[HSE06] ordered Ga0.75Al0.25N [P3m1, no. 156], (0001) biaxial strain, ε = -1.2%: computed E_g^dir = 3.702 eV; vs measured: Ga0.75Al0.25N (alloy, P63mc): band gap 3.95 eV (film, 106 nm, 300 K, spectroscopic ellipsometry)
[B3LYP] PbB2GeO6 [R-3, no. 148], in the unit cell of CaB2GeO6: computed E_g^dir = 6.210 eV
[HSE06] AuAlTe2 [I-42d]: computed E_g^dir = 1.160 eV, direction-averaged hole mass m_h (harmonic mean) = 0.212 m_0
[r2SCAN] LiScNiSi [F-43m, no. 216]: computed E_g^dir = 1.170 eV